Formula & Symmetry & Case & measured & Method & Calculated band-gap energy [eV] \\
\hline
Zn$_{3}$As$_{2}$ & P4$_{2}$/nmc, #137 & using the r²SCAN-relaxed structure & Zn3As2 (tetragonal): band gap 0.93 eV (300 K) & HISS & 0.88 \\
alpha-B$_{6}$O & - & - & - & SCAN & 2.18 \\
Tl$_{2}$Hg$_{3}$Se$_{4}$ & C2/c, #15 & at the r2SCAN+rVV10 geometry & optical gap 1.57 eV (at an unstated temperature) & QSGW & 2.09 \\
AuCl$_{3}$ & P2$_{1}$/c, #14 & - & - & LAK & 1.38 \\
skutterudite RhSb$_{3}$ & - & using the r²SCAN-relaxed structure & - & hybrid DFT (HSE06) & 0.13 \\
alpha-SrTa$_{2}$O$_{6}$ & - & using the r²SCAN-relaxed structure & band gap 4.4 eV (orthorhombic) & G₀W₀@r2SCAN & 5.33 \\
rhombohedral Zn$_{2}$GeO$_{4}$ & - & - & band gap 4.68 eV & r2SCAN+D4 & 2.76 \\
zincblende BeS & - & using the r²SCAN-relaxed structure & band gap 5.5 eV & hybrid DFT (HSE06) & 4.09 \\